DFT results

orthorhombic LaLuO3 / DFT-PBEsol / calculated energy gap 4.04 eV [experiment: optical gap 5.6 eV (at an unstated temperature, on a single crystal)]
Zr2Fe2AsI (#160) / DFT-PBE (remark: doubtful) / orientationally averaged effective hole mass (harmonic average) 1.274 mₑ
Cd3Al2O6 (#160) / SevenNet-0 (machine-learned potential) / second-order elastic constant C44 19.12 GPa
GaAlN2 (#156), shear strain of +3% between the [0001] and [1-100] directions / DFT-PBE / calculated energy gap 2.55 eV
IrCo4 (#139) / DFT-PBEsol / density 12.70 g/cc / mean nearest-neighbour (NN) spacing 2.460 Å / cell parameter a 2.561 Å / ⟨dNN⟩ (Ir site, 12-fold coordination) 2.567 Å
w-BN, (10-10) plane strained biaxially by -3% / DFT-PBE (remark: without LO-TO splitting) / highest-frequency Γ mode without LO–TO splitting 1158 cm⁻¹ [experiment: unstrained BN (hexagonal, AA' stacking, P63/mmc): highest zone-centre phonon 1366 cm⁻¹ (Raman spectroscopy)]
EuMnCoAs2 (#119), -2.4% uniaxial strain parallel to [110] / SevenNet-0 (machine-learned potential) / V/N 17.8 Å³ per atom
Pt6PbSb (#123), +0.75% uniaxial strain parallel to [110] / DFT-PBE / energy difference ΔE with respect to the unstrained lattice 0.275 meV/atom / stress along the uniaxial loading direction (positive for tension) 0.563 GPa
NaBaTiBiO6 (#216) / DFT-PBE / electron effective mass 0.34 mₑ
Ru4Ir (#164) / DFT-PBE / cell parameter a 2.728 Å / c-axis length 21.59 Å / density 14.24 g/cc / mean nearest-neighbour (NN) spacing 2.658 Å
WNbGe2Si2 (#38) / PET-OMAD-S (machine-learned potential) (remark: without LO-TO splitting) / highest-frequency Γ mode without LO–TO splitting 327 cm⁻¹
PbSnSe2 (#166), under an applied pressure of 2 GPa / DFT-PBEsol / V/N 26.4 Å³ per atom
Sc3In2N5 (#12) / PET-OMat-S+D3(BJ) (machine-learned potential) / Hill-averaged shear modulus GH 117.1 GPa / Hill-averaged Young's modulus 290.3 GPa
Al3Sb2As (#156) / DFT-PBE / electron effective mass 0.09 mₑ
CoZnO3 (#148) / B3LYP / largest atomic spin magnetic moment 0.540 μ_B
SnGe (P63mc) / MS2 (remark: doubtful: it includes the strain energy of another functional's geometry) / total energy with respect to the P3m1 structure -38.88 meV/atom
Ru2Co2CuAl3 (#10), +3% (001) biaxial strain, out-of-plane dimension fixed / DFT-PBE (remark: doubtful) / energy difference ΔE with respect to the unstrained lattice 27.37 meV/atom
Na2TaNbO6 (#148) / r2SCAN+rVV10 (remark: doubtful) / orientationally averaged effective hole mass (harmonic average) 3.256 mₑ
GaAl2B3N6 (Cm), -1.5% uniaxial strain along [100] / PBE+D3(BJ) / calculated energy gap 4.17 eV
GeSi7 (#38), under an applied pressure of 6 GPa / PET-OMAD-S (machine-learned potential) / lowest ω_opt(Γ) (< 0 if imaginary) 65.98 cm⁻¹
TiMn2 (#194) / PET-OMat-S (machine-learned potential) / formation enthalpy -0.32 eV atom⁻¹ [experiment: formation enthalpy -87 kJ/mol, or -0.3 eV per atom (give or take 0.023, at 298 K, by drop calorimetry)]
NaP (#123) / LDA+SOC (remark: doubtful: it includes the strain energy of another functional's geometry) / formation enthalpy -0.13 eV atom⁻¹
BaCaW2O8 (#82) / DFT-PBEsol / density 6.284 g/cc / mean nearest-neighbour (NN) spacing 1.929 Å / cell parameter a 5.462 Å / c-axis length 11.92 Å / ⟨dNN⟩ (Ca site, 8-fold coordination) 2.537 Å
Ga2SeS (P-6m2) / PBE+D3(BJ) / V/N 22.8 Å³ per atom
CaNbO3 (#221), under an applied pressure of 20 GPa / DFT (r2SCAN) (remark: without LO-TO splitting) / highest-frequency Γ mode without LO–TO splitting 794 cm⁻¹
Nb3AsP2 (#8), (001) plane strained biaxially by +4.5% / DFT-PBEsol / V/N 16.9 Å³ per atom
TiSn3O8 (#42), under an applied pressure of 3 GPa / MACE-MPA-0 (machine-learned potential) / V/N 27.2 Å³ per atom
CdCoSe2 (#160) / optB88-vdW / average DOS within approximately ±0.2 eV of the Fermi level 0.646 states/eV per atom / average vF 2.273 10⁵ m/s / spin polarisation near the Fermi level -31.37 % / largest atomic spin magnetic moment 1.896 μ_B
SnSi4Ge5 (#119), (001) plane strained biaxially by -3.6% / PET-OMat-S (machine-learned potential) (remark: without LO-TO splitting) / highest-frequency Γ mode without LO–TO splitting 408 cm⁻¹
Ni2GeSi (Pmn21), +1% biaxial strain in the (010) plane / DFT-PBEsol / cell parameter a 3.390 Å / b lattice parameter 5.214 Å / c-axis length 5.705 Å / density 7.182 g/cc / mean nearest-neighbour (NN) spacing 2.299 Å / shortest center-to-vertex distance in the Ni coordination polyhedron 2.261 Å
PtAl2 (I4/mmm), -2% biaxial strain in the (001) plane / DFT (r2SCAN) / average DOS within approximately ±0.2 eV of the Fermi level 0.213 states/eV per atom / average vF 9.833 10⁵ m/s / energy difference ΔE with respect to the unstrained lattice 11.85 meV/atom / mean in-plane stress σ∥ (positive = tensile) -6.562 GPa
NaAuCl2 (#38) / DFT-PBE (remark: doubtful: it includes the strain energy of another functional's geometry) / formation enthalpy -0.80 eV atom⁻¹